In the lab, CNb (Fm-3m) shows a formation enthalpy of -140.45 kJ/mol, or -0.72782 eV/atom (298 K). According to vdW-DF2, rock-salt CNb has a formation energy from the elements of -0.4 eV/atom.
At the AM05, Reuss's bound, as under hydrostatic pressure level, Cl₅KPb₂ (P2₁/c) (remark: it relaxed far from the starting structure) shows an incompressibility of 16 GPa.
As measured, O4WZn (P2/c) has a static permittivity of 15 (microwave permittivity). According to PBE+U, sanmartinite (O₄WZn) has a static k value of 21.
At the RPA level, hexagonal AsMn (using the r²SCAN-relaxed structure) shows a cohesive energy of 3.02 eV/atom.
In experiments on Cu3NbS4 (P-43m), a = 5.5 Å (294 K, diffraction). According to SCAN, sulvanite-type Cu₃NbS₄ has a cell length a of 5.461 angstrom.
In experiments on Mg2Si (Fm-3m), the volume is 21.22 Å³/atom (diffraction). At the LAK level, Mg₂Si (Fm-3m) shows a mean atomic volume of 21 Å³/atom.
According to MS2, Cl₂Cu₃H₆MgO₆ (P-3m1) has a formation energy from the elements of -1.1 eV/atom.
According to DFT-r2SCAN, B33 HfPt (Cmcm) has a cell length a of 3.377 angstrom, a unit-cell edge length b of 10.305 angstrom and a c of 4.267 angstrom.
At the vdW-DF-cx level, α-As₂Te₃ shows a second-order elastic constant C33 of 53.9 GPa, a second-order elastic constant C44 of 49.1 GPa and a second-order elastic constant C66 of 19.4 GPa.
According to r2SCAN with spin-orbit coupling, LuNaS₂ (R-3m) (using the r²SCAN-relaxed structure) has a calculated electronic band gap of 2.6 eV.
Experiment gives LuN (Fm-3m) a band gap of 1.6 eV (rock-salt). According to DD-RSH-CAM with spin-orbit coupling, LuN (Fm-3m) (on the r2SCAN structure) has a calculated electronic band gap of 0.8 eV.
According to LC-ωPBE, CuRb₂S₄V (Fddd) (r2SCAN+rVV10 optimized structure) has a calculated electronic band gap of 7.1 eV.
According to r2SCAN0, BrFPb (P4/nmm) has a G (polycrystalline average) of 17.9 GPa, an isotropic Young's modulus of 46.5 GPa, a Poisson's ratio (polycrystalline average) of 0.300, a second-order elastic constant C11 of 80.2 GPa, a second-order elastic constant C12 of 39.3 GPa and a second-order elastic constant C13 of 32.1 GPa.
At the MS2 level, cubic CoF₃K shows a calculated electronic band gap of 2.3 eV.
Measurements on O4PTb (I41/amd) find a = 6.942, c = 6.064 Å (diffraction). According to r2SCAN0, O₄PTb (I4₁/amd) has a cell length a of 6.894 angstrom and a c of 6.019 angstrom.
In experiments on Be2O4Si (R-3), the volume is 8.75 Å³/atom (298 K, diffraction). According to BLYP, phenacite (Be₂O₄Si) has a mean atomic volume of 9 Å³/atom.
At the rev-vdW-DF2 level, B₃Cd₄GdO₁₀ (Cm) shows a magnetization M of 0.4 μ_B/atom.
In the lab, NiO (Fm-3m) shows a refractive index of 2.37 (293 K) and a size of the birefringence of 0.003 (at 590 nm, thin layer, single antiferromagnetic domain below Néel temperature, optic axis [111], approximate). According to r2SCAN+U with independent particles and G0W0's gap, at long wavelengths, NiO (Fm-3m) (on the r2SCAN+U structure) has a refractive index of 2.29 and a double refraction of 0.00181.
Measurements on Ni2Si (Pnma) find a bulk modulus of 147 GPa (Pbnm, third-order Birch-Murnaghan fit to 75 GPa, X-ray diffraction). According to r2SCANh, orthorhombic Ni₂Si has an incompressibility of 207 GPa.
Experiment gives Pt2V (Immm) a formation enthalpy of -111.6 kJ/mol (direct synthesis calorimetry at 1473 K). At the BEEF-vdW, with its ensemble's spread level, MoPt2-type Pt₂V shows a formation energy from the elements of -0.5 eV/atom.
According to DFT-PBEsol, Ru₂SiV (Fm-3m) has a spin contribution to the V magnetic moment of 0.74 μB.
Experiment gives Cu2CdGeS4 (Pmn21) a volume of 19.85 Å³/atom (diffraction). At the B3LYP level, wurtzite-stannite Cu2CdGeS4 (Pmn21) shows a mean atomic volume of 21 Å³/atom.
According to BLYP, RuGa2 (Fddd) has a calculated smallest direct band-gap energy E_g,dir of 0.58 eV.
Measurements on HfMo2 (Fd-3m) find a = 7.577 Å (diffraction). At the DFT-HSE06 level, HfMo2 (Fd-3m) shows a cell length a of 7.527 angstrom.